Calculated properties

Compound & Symmetry & System & Functional & Result & measured \\
\hline
ordered Hf$_{0.2}$Zr$_{0.8}$N & I4/m & (100) biaxial strain, ε = +2.4% & revPBE & density of states within about 0.2 eV of the Fermi level 0.344 states/eV per atom; energy relative to the unstrained cell 20.16 meV/atom; mean in-plane stress, positive in tension 10.66 GPa & - \\
GeSi$_2$O$_6$ & C222 & -2.25% equibiaxial strain in (001), other strain components zero & rigid-ion Morse (force field) & energy relative to the unstrained cell 12.95 meV/atom; mean in-plane stress, positive in tension -6.412 GPa & - \\
ordered Ge$_{0.875}$Si$_{0.125}$C & P3m1 & (0001) biaxial strain, ε = +1.6% & rev-vdW-DF2 & strain normal to the (0001) plane -0.882 % & - \\
Li2TaNbO6 & C2 & +1% biaxial strain in the (100) plane, other dimensions held & SevenNet-l3i5 (machine-learned potential) & energy relative to the unstrained cell 1.187 meV/atom; mean in-plane stress, positive in tension 1.470 GPa & - \\
Hf$_2$ZrNbO$_8$ & Pmm2 & - & DFT-PBEsol & formation energy -3.31 eV per atom & - \\
In$_4$GaP$_3$Sb$_2$ & Cm & - & PBEsol+D3(BJ) & volume 27.1 Å³ per atom & - \\
SrHfP$_2$ & R$\bar{3}$m & external pressure of 2 GPa & LAK & calculated band gap 0.00 eV & - \\
ZrCoAs & P$\bar{4}$2m & - & RPBE & volume 17.7 Å³ per atom & - \\
AlBAs$_2$ & R3m & uniaxial [0001] strain of +3% & DFT (LDA) & mean transverse strain -0.567 % & - \\
CuInO$_2$ (copper indium oxide) & P4mm & - & DFT-PBE & density of states within about 0.2 eV of the Fermi level 0.295 states/eV per atom; mean Fermi velocity 5.677 10⁵ m/s & - \\
rock salt strontium monosulfide & Fm$\bar{3}$m & external pressure of 3 GPa & DFT-PBEsol & volume 25.3 Å³ per atom & SrS (Fm-3m) at ambient pressure: volume = 27.14 Å³/atom (diffraction) \\
HfSn$_3$S$_8$ & R$\bar{3}$m & uniaxial [1$\bar{1}$00] strain of -0.5% & DFT-PBE & lattice constant a 7.439 Å; lattice constant c 18.12 Å; density 4.523 g/cm³; mean distance to the nearest neighbour 2.583 Å; shortest distance from Hf to its first shell of neighbours 2.575 Å; longest distance from Hf to its first shell of neighbours 2.578 Å & - \\
rock salt lead monoselenide & - & - & DFT (LDA) & longitudinal speed of sound in a polycrystal 3.456 km/s; transverse speed of sound in a polycrystal 1.978 km/s; elastic Debye temperature 217.9 K & longitudinal speed of sound = 3.2 km/s (300 K, ultrasonic pulse-echo), transverse speed of sound = 1750 m/s (300 K, ultrasonic pulse-echo), Debye temperature = 153 K (rock salt, ceramic, calorimetric, low-temperature heat capacity) \\
KAlF$_4$ (potassium aluminium tetrafluoride) & I$\bar{4}$m2 & in the unit cell of KGaF$_4$ & SCAN & calculated band gap 7.40 eV & - \\
SnSiO4 & Cc & - & LAK & calculated smallest direct gap 3.858 eV & - \\
Ti$_2$NbVO$_8$ & Cmm2 & - & DFT-PBE & longest distance from O to its first shell of neighbours 2.047 Å & - \\